Calculated properties

At the vdW-DF3-opt2 level, ScNbCN (P-6m2, no. 187) shows a volume of 11 Å³/atom. At the rev-vdW-DF2 level, PtSe5SF2 (P1, no. 1) shows a mean electron effective mass of 0.81 m_e. According to PBEsol, Ni2CuSb (P4/mmm, no. 123) has an elastic Debye temperature of 348.0 K. According to PBEsol, Ti4AlGeC2 (P-6m2, no. 187) (remark: without LO-TO splitting) has a highest zone-center phonon frequency of 657 cm-1. At the HSE06 level, Pb2CdZnSe4 (P3m1, no. 156) shows a formation energy of -0.6 eV/atom. According to rev-vdW-DF2, FeTaTe3 (P2_1/m, no. 11) (magnetic moments reversed on every other (010) plane) has a density of states within about 0.2 eV of the Fermi level of 0.593 states/eV per atom, a largest spin moment on one atom of 1.922 μB and an energy relative to the ferromagnetic start of 47.20 meV per Fe atom. According to BLYP, ScMn2P2 (I4/mmm, no. 139) has a net magnetic moment of 0.3 μB/atom. According to r2SCAN, Ba2SrY3Ag3Sn3 (Imm2) (+2% biaxial strain in the (100) plane) has a lattice constant a of 5.397 Å, a lattice constant b of 16.90 Å, a lattice constant c of 7.935 Å, a density of 6.007 g/cm³, a mean distance to the nearest neighbour of 3.296 Å and a shortest distance from Sr to its first shell of neighbours of 3.211 Å. At the HSE06 level, La2YBiO4Te2 (Amm2, no. 38) (ε_[010] = -3%, uniaxial) shows a theoretical band gap of 1.7 eV. According to AM05, TaIrP (Pnma, no. 62) has a density of states within about 0.4 eV of the Fermi level of 0.648 states/eV per atom. At the optB86b-vdW level, Mo3Ru3Ga2 (R3m, no. 160) ((0001) biaxial strain, ε = +3%) shows a density of states within about 0.2 eV of the Fermi level of 0.458 states/eV per atom. At the PBEsol level, CdHfF6 (R-3, no. 148) shows a theoretical band gap of 5.9 eV. At the r2SCAN0 level, vacancy-ordered double perovskite Rb2SeBr6 (Fm-3m, no. 225) (at 8 gigapascals) shows a theoretical smallest direct gap of 3.267 eV. At the r2SCAN+rVV10+SOC level, WCu6Al5 (Cmmm) shows a density of states within about 0.4 eV of the Fermi level of 0.347 states/eV per atom. According to HSE06, Au3Pd (I4/mmm) has an elastic constant C13 of 144.5 GPa, an elastic constant C33 of 177.3 GPa, an elastic constant C44 of 52.80 GPa, a Poisson's ratio (Hill average) of 0.405, a longitudinal speed of sound in a polycrystal of 3.362 km/s and a transverse speed of sound in a polycrystal of 1.345 km/s. According to MACE-MPA-0+D3(BJ) (machine-learned potential), Cd3Mg3S4Se2 (C2/m, no. 12) has a volume of 19 Å³/atom. At the PBEsol level, RbNa2MnO4 (I-4, no. 82) shows a net magnetic moment of 0.2 μB/atom. At the PBEsol level, Nb6Cu7 (R-3m, no. 166) shows an elastic constant C33 of 315.6 GPa, an elastic constant C44 of 75.06 GPa, a Poisson's ratio (Hill average) of 0.319, a longitudinal speed of sound in a polycrystal of 5.633 km/s, a transverse speed of sound in a polycrystal of 2.902 km/s and an elastic Debye temperature of 400.4 K. At the HSE12 level, AgInTe2 (I-42d) (at 3 GPa) shows a theoretical smallest direct gap of 1.409 eV. When AgInTe2 (I-42d) at ambient pressure is measured, the smallest direct gap is 1.12 eV (300 K, absorption). At the r2SCAN+D3(BJ) level, C3H3BrO2 (Cmc2_1, no. 36) (at 3 gigapascals) shows a volume of 10 Å³/atom. When C3H3BrO2 (Cmc21) at ambient pressure is measured, the volume is 12.01 Å³/atom (100 K, diffraction). According to PET-OMat-S+D3(BJ) (machine-learned potential), PbMg2Zn2SeTe4 (Cm) has a lowest optical phonon at the zone centre (negative if imaginary) of 18.59 cm⁻¹. At the r2SCAN level, NbWMn4 (P-3m1, no. 164) ((0001) biaxial strain, ε = +3%) shows a strain normal to the (0001) plane of -2.492 %. At the r2SCAN level, Y6As2SbBi3 (C2/m) shows a formation energy of -1.4 eV/atom. At the r2SCAN level, Cd2NiC10N4O8H14Cl4 (P-1, no. 2) shows a formation energy of -0.7 eV/atom.